Computed values

r2SCAN meta-GGA run on NbZr2Sb (space group I-42m) finished: root-mean-square Fermi velocity = 1.80 10⁵ m/s
r²SCAN+rVV10 run on K3SbS4 (space group Fmm2) finished: energy of formation = -1.1 eV/atom
r2SCAN meta-GGA run on PbSn(BF4)F3 (space group P1) finished: energy of formation = -2.8 eV/atom
r²SCAN+U run on CaV3O7 (space group Pnma) finished: largest atomic moment = 0.71 μB, magnetisation = 0.00 T, lead of parallel spins over the best other order = -1 meV per magnetic atom
r2SCAN meta-GGA run on marcasite-type RuAs2 (space group Pnnm) (remark: without LO-TO splitting) finished: top optical phonon = 303 cm-1
PBE with spin-orbit coupling run on InLi2Sb (space group Fm-3m) finished: inversion energy by PBE (negative if inverted) = -0.60 eV
r²SCAN+rVV10 run on AgPbSeF (space group P4/nmm) finished: energy of formation = -1.2 eV/atom
DD-RSH-CAM run on LiSmSe2 (space group R-3m) (remark: 4f levels left out) finished: calculated band gap = 2.4 eV
r2SCAN meta-GGA run on ZnBeTe2 (space group I-42d) finished: hole mass in the heaviest direction = 0.48 mₑ, holes' distance to the next band at their edge = 0.01 eV, complexity factor of the electrons = 2.7
r²SCAN, for the best-conducting or the mean polarisation run on TlMg3Sr (space group I4mm) finished: energy of the lowest plasmon for the best-conducting or the mean polarisation = 10.34 eV
r2SCAN meta-GGA run on NiMg2H4 (space group I41/a) finished: energy of formation = -0.3 eV/atom
r2SCAN meta-GGA run on wurtzite-stannite CdCu2SiS4 finished: volume = 19 Å³/atom; vs lab value: volume = 19.24 Å³/atom (diffraction)
r²SCAN, of the electrons alone, at long wavelengths run on VNbUO8 (space group P-1) finished: birefringence = 0.271, refractive index = 2.451
DD-RSH-CAM with spin-orbit coupling run on defect chalcopyrite Ga2CdSe4 finished: calculated band gap = 2.8 eV; vs lab value: band gap = 2.43 eV (single crystal, photoelectric measurements)
r2SCAN meta-GGA run on YBaIO6 (space group P312) finished: volume = 17 Å³/atom
the Bethe-Salpeter equation for an X-ray absorption spectrum (on r²SCAN's bands) run on H2F5N (space group Cm) finished: cross-section at the first peak of the N K edge by the Bethe-Salpeter equation = 25.267 Mb